Calculated properties

1. FeCrCs2Cl6 [C2/m, #12]: DFT (PBEsol) net spin moment 0.71 μB/atom
2. Fe4CoMnO8 [F-43m, #216]: PBE+U net spin moment 2.00 μB/atom; vs experiment: Co0.5Mn0.5Fe2O4 (Fd-3m): saturation moment per atom = 0.53 μB (nanostructure, 4.2 K, VSM to 12 T)
3. Ti2CrN3 [Immm]: PW91 net spin moment 0.34 μB/atom
4. CdCl2-type cobalt dichloride, free-standing 2D crystal, 3 layers thick: HSE03 net spin moment 1.00 μB/atom
5. NiCo3 [P4/mmm, #123], (110) face, thickness t = 5.2 Å: vdW-DF-cx net spin moment 1.47 μB/atom
6. NiCu [P4/nmm]: DFT (PBEsol) (remark: doubtful) net spin moment 0.16 μB/atom
7. Ba2SbVO6 [Pm, #6]: revPBE net spin moment 0.07 μB/atom
8. Ir2MnTiBr12 [C2, #5]: hybrid DFT (HSE06) net spin moment 0.31 μB/atom
9. AlCoRu [Cmcm, #63], (001) face, thickness t = 6.4 Å: DFT (PBEsol) net spin moment 0.71 μB/atom
10. CoRh [R-3m, #166], (11-20) face, thickness t = 4.0 Å: DFT (PBE) net spin moment 1.35 μB/atom
11. CdCl2-type nickel diiodide, free-standing 2D crystal, 4 layers thick: DFT (LDA) (remark: not the ground state) net spin moment 0.63 μB/atom
12. Fe3Co [P4/mmm, #123]: DFT (PBEsol) net spin moment 2.27 μB/atom; vs experiment: Fe0.75Co0.25 (alloy, Im-3m): saturation moment per atom = 2.45 μB (magnetization)
13. rock-salt europium(II) oxide: DFT (r2SCAN) net spin moment 3.49 μB/atom; vs experiment: saturation moment per atom = 3.4 μB (ground state)
14. Ca2Mn3O8 [C2/m]: TPSS net spin moment 0.69 μB/atom
15. FeMnTe2 [P-4m2, #115], free-standing 2D crystal, 2 layers thick: DFT (LDA) net spin moment 0.99 μB/atom
16. FeCo [Imma, #74], (001) face, thickness t = 11.9 Å: DFT (PBEsol) net spin moment 2.20 μB/atom
17. NiCu5, (010) film, about 11 Å thick, with Fe for the outermost Cu: DFT (PBEsol) net spin moment 1.02 μB/atom
18. NbVO4 [I41md, #109]: LAK net spin moment 0.33 μB/atom
19. NiMnTe2 [R3m, #160]: DFT (LDA) net spin moment 0.86 μB/atom
20. Co2Fe [P-6m2, #187], (11-20) face, thickness t = 3.7 Å: DFT (PBEsol) net spin moment 2.13 μB/atom
21. LaMnSi [P4/nmm]: revPBE net spin moment 0.61 μB/atom; vs experiment: saturation moment per atom = 0.08 μB (PbFCl type)
22. ZnCrTe2 [R-3m, #166]: DFT (PBEsol) (remark: not the ground state) net spin moment 0.84 μB/atom
23. CoPtNi [Imm2]: DFT (PBE) net spin moment 0.97 μB/atom
24. Co6VTiN2 [Fm-3m, #225]: DFT (PBE) net spin moment 0.74 μB/atom